Computed values

Calculations on 3C-silicon carbide (-1% equibiaxial strain in (111)) with CHGNet 0.3.0 (machine-learned potential) yield a V/N of 10.4 Å³/atom. Experiment gives unstrained SiC (F-43m) a volume of 10.35 Å³/atom (diffraction). With DFT (PBE), we obtain for Zn2InGaO5 (P63/mmc) a V/N of 12.3 Å³/atom. With PET-OMAD-S (machine-learned potential), we obtain for GeSi5 (C2/m) (-2% uniaxial strain along [010]) a V/N of 20.2 Å³/atom. With DFT-LDA, we obtain for C$_4$NbTa$_2$Ti (Cmmm, orthorhombic) (+0.8% equibiaxial strain in (001)) a V/N of 10.7 Å³/atom. With GFN1-xTB (tight binding), we obtain for Al3PAs2 (Imm2) a V/N of 21.5 Å³/atom. Calculations on K3NaCu4Mo4N8 (I-4m2) (at 6 GPa) with DFT (PBE) yield a V/N of 15.2 Å³/atom. Calculations on cobalt trifluoride (Pm-3m, cubic) with MACE-MPA-0 (machine-learned potential) yield a V/N of 14.5 Å³/atom. Experiment gives CoF3 (R-3c) a volume of 12.09 Å³/atom (diffraction). With SevenNet-0+D3(BJ) (machine-learned potential), we obtain for ordered InSe$_{0.75}$S$_{0.25}$ (P3m1, trigonal) (+1% equibiaxial strain in (0001)) a V/N of 29.3 Å³/atom. With DFT (PBE), we obtain for F$_2$Fe$_2$OS$_2$Sr$_2$ (I4/mmm, tetragonal) (spin-paired calculation) a V/N of 14.9 Å³/atom. As measured, F2Fe2OS2Sr2 (I4/mmm) has a volume of 16.32 Å³/atom (293 K, diffraction). With DFT (PBEsol), we obtain for MgO$_8$W$_2$Zn (P2, monoclinic) a V/N of 10.9 Å³/atom. Calculations on NbTi (R-3m, rhombohedral) with PET-OMAD-S (machine-learned potential) yield a V/N of 17.4 Å³/atom. With PBE+U, we obtain for AgFeZr2F11 (C2/m) a V/N of 15.6 Å³/atom. With MACE-MPA-0 (machine-learned potential), we obtain for HfO$_4$W (Cmmm, orthorhombic) (remark: doubtful: it relaxed to a cell whose proportions differ from the given one's by over 8%) a V/N of 12.7 Å³/atom. With MACE-MPA-0 (machine-learned potential), we obtain for O$_9$PbSr$_3$Ti$_2$ (P4/mmm, tetragonal) a V/N of 13.4 Å³/atom. Calculations on Heusler ZrCu2Al (Fm-3m) with r2SCAN meta-GGA yield a V/N of 15.0 Å³/atom. With DFT-LDA, we obtain for AlGa$_5$N$_6$ (P31m, trigonal) (+3% equibiaxial strain in (0001)) a V/N of 11.8 Å³/atom.